First-principles data

crystal & symmetry & theory & dω_max/dP [cm-1/GPa] & mode Grüneisen parameter γ(ω$_{max}$) & smallest Gruneisen parameter of phonon modes at 50 cm-1 and above & bulk modulus [GPa] & experiment \\
\hline
half-Heusler ScNiBi & F$\bar{4}$3m, No. 216 & r2SCAN & 4.3 & 1.94 & 1.81 & 99 & - \\
Ti2AlN & R3m & r2SCAN & 4.3 & 1.19 & 1.19 & 166 & Ti2AlN (P63/mmc): bulk modulus = 176.3 GPa (ultrasonic pulse echo) \\
GdFeO3-type LaTiO$_{3}$ & - & r2SCAN+U & 5.6 & 1.41 & -0.51 & 165 & - \\
AgC$_{2}$S$_{2}$O$_{6}$F$_{6}$ & P$\bar{1}$, No. 2 & r2SCAN+rVV10 & 2.5 & 0.03 & -0.02 & 17 & - \\
SrAgSF & P4/nmm & r2SCAN & 5.4 & 1.09 & 1.09 & 64 & - \\
Ti$_{2}$GeC MAX phase & P6$_{3}$/mmc, No. 194 & r2SCAN & 4.2 & 1.10 & 0.98 & 166 & bulk modulus = 211 GPa (MAX phase) \\
Ba3CrN3 & P63/m & r2SCAN & 2.3 & 0.08 & -0.05 & 28 & - \\
ordered In$_{1.75}$Ga$_{0.25}$O$_{3}$ & C2/c, No. 15 & r2SCAN & 5.7 & 1.54 & -0.4 & 172 & - \\
NdHO & P4/nmm, No. 129 & r2SCAN & 10.1 & 1.05 & 0.75 & 113 & - \\
YZn5 & P6/mmm & r2SCAN & 5.0 & 1.85 & 1.1 & 91 & - \\
LiBeP & P4/nmm, No. 129 & r2SCAN & 6.5 & 0.65 & 0.42 & 64 & - \\
Cd4TeSe3 & Pmm2 & r2SCAN+rVV10 & 6.0 & 1.62 & -1.0 & 51 & - \\